crystal; space group; experiment; method; remark; formation energy [eV/atom]
SrCuVF7; C2; -; PBE+U; -; -3.08
Co2CuAl2; I4/mmm; -; SevenNet-l3i5 (machine-learned potential); -; -0.34
GePb2C3; P3m1; -; PET-MAD-S 1.6 (machine-learned potential); doubtful: it includes the strain energy of another functional's geometry; 1.45
BaPbTi2S6; P4/mmm; -; GGA-PBE; doubtful: it includes the strain energy of another functional's geometry; -1.19
BaSrHf2O6; P4/mmm; -; r2SCAN+rVV10; doubtful: it includes the strain energy of another functional's geometry; -3.80
ScSb; P63/mmc; ScSb (Fm-3m): formation enthalpy = -224 kJ/mol, or -1.161 eV/atom (298 K, direct synthesis calorimetry); r²SCAN; doubtful: it includes the strain energy of another functional's geometry; -0.93
Sr2TiMnO6; P4/mmm; -; GGA-PBE; doubtful: it includes the strain energy of another functional's geometry; -2.72
Fe7IrMnNi5; P4mm; -; MACE-MPA-0 (machine-learned potential); -; -0.01
CdTiSi2O7; C2; -; r²SCAN; doubtful: it includes the strain energy of another functional's geometry; -2.81
Ba2YPaO6; Fm-3m; -; MACE-MPA-0 (machine-learned potential); -; -3.49
LaTaO4; Cmc21; -; GGA-PBE; -; -3.26
MoP; P-6m2; -; PET-MAD-S 1.6 (machine-learned potential); -; -0.69
ScB4As5; R3m; -; SevenNet-l3i5 (machine-learned potential); -; -0.11
wurtzite BeO; -; formation enthalpy = -143.1 kcal/mol (298 K); LDA; doubtful: it includes the strain energy of another functional's geometry; -3.11
PtCu3; P2/m; PtCu3 (Pm-3m): formation enthalpy = -43.19 kJ/mol (powder, direct synthesis calorimetry); revPBE; doubtful: it includes the strain energy of another functional's geometry; -0.04
RhIr2NbO8; Imm2; -; GGA-PBEsol; -; -1.39